DFT results

r²SCAN predicts that trigonal Sn5Li13 [P-3m1, #164] (at 6 GPa) has a unit-cell edge length a of 4.455 angstrom, a c of 16.29 angstrom, a density of 4.055 g/cc, a mean nearest-neighbour distance of 2.665 angstrom, a d_min(Li–first shell) of 2.629 angstrom and a longest Li bond length in the first coordination shell of 3.254 angstrom. As measured, Sn5Li13 (P-3m1) at ambient pressure has a = 4.7, c = 17.12 Å (diffraction) and a density of 3.46 g/cm³.

GGA-PBE gives hexagonal Cd5Pt5Sr2 [P-6m2, #187] a unit-cell edge length a of 5.692 angstrom, a c of 9.244 angstrom, a density of 10.97 g/cc and a mean nearest-neighbour distance of 2.877 angstrom.

GGA-PBEsol gives orthorhombic Ti2TaZrSi4 [Cmmm, #65] (-2.25% isotropic strain within the (001) plane) a unit-cell edge length a of 7.181 angstrom, a length of lattice vector b of 8.730 angstrom, a c of 3.851 angstrom, a density of 6.607 g/cc, a mean nearest-neighbour distance of 2.624 angstrom and a d_min(Ta–first shell) of 2.596 angstrom.

GGA-PBE predicts that tetragonal Rb5F4I [P4/mmm, #123] (at 1.5 GPa) has a unit-cell edge length a of 8.785 angstrom, a c of 3.716 angstrom, a density of 3.649 g/cc, a mean nearest-neighbour distance of 2.970 angstrom and a mean bond length between the F site and its 11 nearest neighbours of 3.338 angstrom.

GGA-PBE gives orthorhombic Ti2ZrSi2Ge [Cmmm, #65] a unit-cell edge length a of 3.759 angstrom, a length of lattice vector b of 4.577 angstrom, a c of 11.40 angstrom, a density of 5.348 g/cc, a mean nearest-neighbour distance of 2.629 angstrom and a d_min(Si–first shell) of 2.584 angstrom.

GGA-PBE predicts that bcc V (at 5 GPa) has a unit-cell edge length a of 2.970 angstrom, a density of 6.455 g/cc, a mean nearest-neighbour distance of 2.573 angstrom, a d_min(V–first shell) of 2.573 angstrom, a longest V bond length in the first coordination shell of 2.573 angstrom and a relative volume change of -2.576 %. Measurements on V (bcc, Im-3m) at ambient pressure find a = 3.04 Å (298 K) and a density of 6.11 g/cm³.

GGA-PBE gives NaLiNb2O6 [R3] (-1.5% uniaxial strain along [0001]) a unit-cell edge length a of 5.412 angstrom, a c of 13.79 angstrom, a density of 4.439 g/cc, a mean nearest-neighbour distance of 1.963 angstrom, a d_min(O–first shell) of 1.887 angstrom and a longest O bond length in the first coordination shell of 1.889 angstrom.

GGA-PBE predicts that BaCa2PbO [P4/mmm] has a unit-cell edge length a of 5.027 angstrom, a c of 5.410 angstrom, a density of 5.352 g/cc, a mean nearest-neighbour distance of 2.760 angstrom, a d_min(Ca–first shell) of 2.514 angstrom and a longest Ca bond length in the first coordination shell of 2.514 angstrom.

r²SCAN gives monoclinic NbYO4 [P21/c, #14] a unit-cell edge length a of 5.835 angstrom, a length of lattice vector b of 4.970 angstrom, a c of 5.786 angstrom, a density of 5.187 g/cc, a mean nearest-neighbour distance of 2.010 angstrom and a conventional-cell β of 110.3 °. In experiments on NbYO4 (β-fergusonite, C2/c), the density is 5.57 g/cm³ (calculated from cell).

GGA-PBEsol predicts that orthorhombic ZrTiGe [Cmcm, #63] (+1.2% isotropic strain within the (001) plane) has a unit-cell edge length a of 3.873 angstrom, a length of lattice vector b of 10.15 angstrom, a c of 5.542 angstrom, a density of 6.457 g/cc, a mean nearest-neighbour distance of 2.678 angstrom and a d_min(Ti–first shell) of 2.634 angstrom.

r²SCAN predicts that YCl3 [P63/m] has a unit-cell edge length a of 7.504 angstrom, a c of 3.956 angstrom, a density of 3.361 g/cc, a mean nearest-neighbour distance of 2.764 angstrom, a d_min(Y–first shell) of 2.764 angstrom and a longest Y bond length in the first coordination shell of 3.002 angstrom. When YCl3 (C2/m) is measured, the density is 2.67 g/cm³.

PBE+U predicts that GdFe5Ge7 [Imm2] has a unit-cell edge length a of 5.091 angstrom, a length of lattice vector b of 9.116 angstrom and a c of 8.265 angstrom.

GGA-PBEsol predicts that orthorhombic In5Sb4Bi [Imm2, #44] (-1.5% isotropic strain within the (001) plane) has a unit-cell edge length a of 4.588 angstrom, a length of lattice vector b of 22.85 angstrom, a c of 6.645 angstrom, a density of 6.056 g/cc, a mean nearest-neighbour distance of 2.819 angstrom and a d_min(In–first shell) of 2.812 angstrom.

r²SCAN gives wurtzite SiGe [P63mc] (at 2 GPa) a unit-cell edge length a of 3.873 angstrom, a c of 6.405 angstrom, a density of 4.019 g/cc, a mean nearest-neighbour distance of 2.378 angstrom and a mean bond length between the Ge site and its 4 nearest neighbours of 2.382 angstrom.

GGA-PBE gives orthorhombic Sn2La3N3O4 [Immm, #71] a unit-cell edge length a of 4.082 angstrom, a length of lattice vector b of 4.143 angstrom, a c of 21.17 angstrom, a density of 7.052 g/cc and a mean nearest-neighbour distance of 2.218 angstrom.

GGA-PBEsol predicts that rhombohedral ordered Mg0.5Zn0.5O [R3m, #160] (at 6 GPa) has a unit-cell edge length a of 3.188 angstrom, a c of 31.07 angstrom, a density of 4.433 g/cc, a mean nearest-neighbour distance of 1.945 angstrom, a d_min(O–first shell) of 1.938 angstrom and a longest O bond length in the first coordination shell of 1.955 angstrom.

GGA-PBEsol gives CeLaZn4 [Imm2] a unit-cell edge length a of 4.549 angstrom, a length of lattice vector b of 7.327 angstrom, a c of 7.372 angstrom, a density of 7.306 g/cc, a mean nearest-neighbour distance of 2.738 angstrom and a d_min(La–first shell) of 3.087 angstrom.

GGA-PBE predicts that trigonal ordered In0.25Ga0.125Al0.625N [P3m1, #156] has a unit-cell edge length a of 3.241 angstrom, a c of 21.19 angstrom, a density of 4.705 g/cc, a mean nearest-neighbour distance of 1.934 angstrom, a d_min(Ga–first shell) of 1.947 angstrom and a longest Ga bond length in the first coordination shell of 1.980 angstrom.

GGA-PBE predicts that monoclinic Ni3Pd2PtSi3 [Pm, #6] (-2% isotropic strain within the (001) plane) has a unit-cell edge length a of 6.160 angstrom, a length of lattice vector b of 3.331 angstrom, a c of 6.379 angstrom, a density of 9.488 g/cc, a mean nearest-neighbour distance of 2.339 angstrom and a d_min(Pd–first shell) of 2.313 angstrom.

GGA-PBEsol gives Mg2CdZnO4 [P3m1] (+1% biaxial strain in the (11-20) plane) a unit-cell edge length a of 3.339 angstrom, a c of 10.86 angstrom, a density of 4.648 g/cc, a mean nearest-neighbour distance of 1.998 angstrom, a d_min(O–first shell) of 1.962 angstrom and a longest O bond length in the first coordination shell of 2.211 angstrom.

GGA-PBEsol gives hexagonal LaBr3 [P63/m] (+2.4% biaxial strain in the (0001) plane) a unit-cell edge length a of 8.111 angstrom, a c of 4.351 angstrom, a density of 5.073 g/cc, a mean nearest-neighbour distance of 3.046 angstrom, a d_min(Br–first shell) of 3.046 angstrom and a longest Br bond length in the first coordination shell of 3.213 angstrom. In experiments on unstrained LaBr3 (P63/m), the density is 5.07 g/cm³ (given as specific gravity). In experiments on unstrained LaBr3 (Y(OH)3 type, P63/m), a = 7.97, c = 4.51 Å.

r²SCAN predicts that cubic ordered InP0.25As0.75 [P-43m, #215] (+1.6% uniaxial deformation along [111]) has a unit-cell edge length a of 6.075 angstrom, a density of 5.296 g/cc, a mean nearest-neighbour distance of 2.607 angstrom, a d_min(P–first shell) of 2.584 angstrom, a longest P bond length in the first coordination shell of 2.601 angstrom and an average strain perpendicular to the loading direction of -0.348 %.

GGA-PBEsol predicts that Sc3AlN4 [P4/mmm] (-2.4% uniaxial strain along [110]) has a unit-cell edge length a of 3.082 angstrom, a c of 8.769 angstrom, a density of 4.345 g/cc, a mean nearest-neighbour distance of 2.116 angstrom, a d_min(Sc–first shell) of 2.121 angstrom and a longest Sc bond length in the first coordination shell of 2.293 angstrom.

r²SCAN predicts that tetragonal V2O2Se [I41md, #109] (at 4.5 GPa) has a unit-cell edge length a of 5.625 angstrom, a c of 9.120 angstrom, a density of 4.899 g/cc and a mean nearest-neighbour distance of 1.969 angstrom.

GGA-PBE predicts that trigonal TiSi3C4 [P3m1, #156] has a unit-cell edge length a of 3.140 angstrom, a c of 10.45 angstrom, a density of 3.353 g/cc and a mean nearest-neighbour distance of 1.915 angstrom.

GGA-PBEsol gives orthorhombic ordered Ta0.5Nb0.5P [Imm2, #44] (-2% isotropic strain within the (010) plane) a unit-cell edge length a of 3.241 angstrom, a length of lattice vector b of 3.383 angstrom, a c of 11.07 angstrom, a density of 9.191 g/cc, a mean nearest-neighbour distance of 2.494 angstrom and a d_min(P–first shell) of 2.481 angstrom.

r²SCAN gives Lu2TaNbO8 [Immm] (+1.2% uniaxial strain along [001]) a unit-cell edge length a of 6.386 angstrom, a length of lattice vector b of 6.853 angstrom, a c of 7.116 angstrom, a density of 8.018 g/cc, a mean nearest-neighbour distance of 2.015 angstrom and a d_min(Ta–first shell) of 1.953 angstrom.

GGA-PBE gives Y3SiN4Br [P-43m] a unit-cell edge length a of 5.246 angstrom, a density of 4.953 g/cc, a mean nearest-neighbour distance of 2.126 angstrom, a d_min(Br–first shell) of 2.623 angstrom and a longest Br bond length in the first coordination shell of 2.715 angstrom.

GGA-PBEsol predicts that orthorhombic Fe2Cr [Fmmm, #69] has a unit-cell edge length a of 2.859 angstrom, a length of lattice vector b of 3.869 angstrom, a c of 11.78 angstrom, a density of 8.347 g/cc, a mean nearest-neighbour distance of 2.405 angstrom and a d_min(Cr–first shell) of 2.405 angstrom.

GGA-PBEsol gives tetragonal Nb2Ta2HfN5 [I4mm, #107] (+0.8% isotropic strain within the (001) plane) a unit-cell edge length a of 3.122 angstrom, a c of 22.23 angstrom, a density of 12.21 g/cc, a mean nearest-neighbour distance of 2.185 angstrom, a d_min(Nb–first shell) of 2.193 angstrom and a longest Nb bond length in the first coordination shell of 2.355 angstrom.

r²SCAN predicts that orthorhombic Nb4TaCN4 [Amm2, #38] (at 4 GPa) has a unit-cell edge length a of 2.862 angstrom, a length of lattice vector b of 2.958 angstrom, a c of 25.60 angstrom, a density of 9.509 g/cc, a mean nearest-neighbour distance of 2.217 angstrom and a d_min(N–first shell) of 2.189 angstrom.

GGA-PBEsol gives monoclinic ordered Ge0.25Si0.75O2 [C2, #5] (-2.4% uniaxial deformation along [100]) a unit-cell edge length a of 6.909 angstrom, a length of lattice vector b of 7.094 angstrom, a c of 6.971 angstrom, a density of 2.769 g/cc, a mean nearest-neighbour distance of 1.645 angstrom and a d_min(O–first shell) of 1.630 angstrom.